{"compound": "PbSn₃Se₄", "space_group": "Pm3̄m", "method": "r2SCAN meta-GGA", "volume per atom [A^3/atom]": 28}
{"compound": "PbFCl-type ZrOS", "method": "DFT (PBE)", "volume per atom [A^3/atom]": 14, "measured": "ZrOS (P213): volume 15.40 Å³/atom (diffraction)"}
{"compound": "TiZr₃O₈", "space_group": "I4̄2m", "method": "DFT (PBE)", "volume per atom [A^3/atom]": 11}
{"compound": "As₂Se₃", "space_group": "C2/m", "method": "PBE+D3(BJ)", "volume per atom [A^3/atom]": 23, "measured": "volume 23.13 Å³/atom (diffraction)"}